Computed values

* tetragonal Ca2CuO2Cl2 [I4/mmm, tetragonal], (100)-oriented surface, 5.7 Å film: AM05 computed band gap 0.00 eV [measured: bulk Ca2CuO2Cl2 (I4/mmm): optical gap 2.04 eV (charge-transfer peak in steady-state reflectivity at room temperature)]
* orthorhombic GaAlSb2 [Pmc2_1, orthorhombic]: HSE06@PBE computed band gap 1.04 eV
* rhombohedral InAlPSb [R3m, rhombohedral], (11-20)-oriented surface, 4.3 Å film: HSE06@PBE computed band gap 2.29 eV
* monoclinic Ti2CoPtSi2 [P2_1/m, monoclinic], (010)-oriented surface, 3.7 Å film: DFT (PBE) computed band gap 0.00 eV
* rhombohedral Zn2SSe [R3m, rhombohedral], (11-20)-oriented surface, 3.9 Å film: DFT (PBE) computed band gap 2.66 eV
* rhombohedral InGaS2 [R3m, rhombohedral]: r²SCAN+D3(BJ) computed band gap 1.29 eV
* α-SnO [P4/nmm], sheet, 3 layers: LDA (VWN) computed band gap 0.54 eV [measured: SnO (P4/nmm): optical gap 4.2 eV (nanostructure, 1 layer, electron energy-loss onset)]
* WSe2, isolated sheet: GFN1-xTB (tight binding) computed band gap 2.04 eV
* NaCl-type ScC, (001)-oriented surface, 18.5 Å film: rVV10 computed band gap 0.00 eV [measured: bulk ScC (Fm-3m): band gap 0 eV (a metal, no gap)]
* rhombohedral SnZnTe2 [R3m, rhombohedral]: r²SCAN+rVV10 computed band gap 0.25 eV
* hexagonal Na3Bi [P63/mmc], (0001) surface, 19.2 Å film: HSEsol computed band gap 0.41 eV [measured: Na3Bi (P63/mmc): band gap 0.3 eV (film, 2 layers, 5 K, scanning tunnelling spectroscopy)]
* orthorhombic GeSiO4 [Pmn2_1, orthorhombic], (100)-oriented surface, 8.3 Å film: HSE06@PBE computed band gap 2.99 eV